Calculated properties

| compound | space group | system | functional | remark | result | measured |
|---|---|---|---|---|---|---|
| Sc₂SbTe | R3̄m, rhombohedral | - | GGA-PBEsol | - | elastic constant C13 53.33 GPa; elastic constant C33 100.4 GPa; elastic constant C44 57.52 GPa; Drude plasma energy (mean over directions) 4.262 eV; Drude plasma energy (in the basal plane) 4.351 eV; Drude plasma energy (along c) 4.077 eV | - |
| L12 MnNi₃ | - | uniaxial strain ε = -2% along [110] | r²SCAN | - | lowest optical phonon at the zone centre (negative if imaginary) 214.9 cm⁻¹ | - |
| sodium lithium silver carbide Na₂LiAg₃C₆ | R32, rhombohedral | - | vdW-DF2 | - | volume 20.7 Å³/atom | - |
| CaFeBiHfO₆ | R3, rhombohedral | - | PBEsol+SOC | not the ground state | largest spin moment on one atom 3.929 μB; largest orbital moment on one atom, in size 0.023 μB | - |
| Al₂InSe₂S₂ | Cm, monoclinic | - | r2SCAN+D3(BJ) | - | density of states within about 0.4 eV of the Fermi level 0.205 states/eV per atom | - |
| strontium magnesium nitride SrMg₂N₂ | P3̄m1, trigonal | +2% biaxial strain in (0001), no Poisson relaxation | PET-OMAD-S+D3(BJ) (machine-learned potential) | - | energy relative to the unstrained cell 8.577 meV/atom; mean in-plane stress, positive in tension 4.769 GPa | - |
| Pt-Ag compound PtAg | P3̄m1, trigonal | using the AuAg cell parameters | r²SCAN | - | resistivity from phonons at 300 K (in the basal plane) 14.58 μΩ cm; resistivity from phonons at 300 K (along c) 17.00 μΩ cm; electron-phonon coupling constant λ 0.531; electrons' mean free path at 300 K 7.905 nm | - |
| strontium lanthanum aluminum silicide SrLaAl₂Si₂ | P3̄m1, trigonal | - | PET-OMAD-S (machine-learned potential) | - | bulk modulus 61 GPa | - |
| Zr-Au-Cu compound ZrAuCu₂ | Pmm2, orthorhombic | - | MS2 | - | density of states within about 0.2 eV of the Fermi level 0.518 states/eV per atom; mean Fermi velocity 4.997 10⁵ m/s | - |
| Rh-Pd-Pt compound Rh₈PdPt | P4/m, tetragonal | - | MACE-MPA-0 (machine-learned potential) | - | volume 14.4 Å³/atom | - |
| CuAu-type copper indium sulfide | - | +3% biaxial strain in (110), no Poisson relaxation | LC-ωPBE | - | calculated band gap 6.06 eV | unstrained CuInS2 (chalcopyrite, I-42d): band gap = 1.53 eV |
| YScInN3 | I4mm | - | LDA | - | volume 12.6 Å³/atom | - |
| M'-lutetium tantalate | P2/c, monoclinic | - | r²SCAN | - | density 9.718 g/cm³; mean distance to the nearest neighbour 1.972 Å; lattice constant a 5.068 Å; lattice constant b 5.423 Å; lattice constant c 5.252 Å; β of the conventional cell 96.15 ° | a = 5.237, b = 5.424, c = 5.058 Å (M'-type fergusonite, P2/a, ceramic, P2/a setting, powder XRD, on the paper's own axes); LuTaO4 (phase not stated): density = 9.75 g/cm³ |
| titanium aluminum oxide Ti₂AlO | P6₃/mmc, hexagonal | - | GGA-PBEsol | - | calculated band gap 0.00 eV | - |
| Pb4CGe3 | P3m1 | - | GGA-PBEsol | - | formation energy 0.60 eV/atom | - |
| In4BAs5 | I-4 | - | r²SCAN | - | formation energy -0.25 eV/atom | - |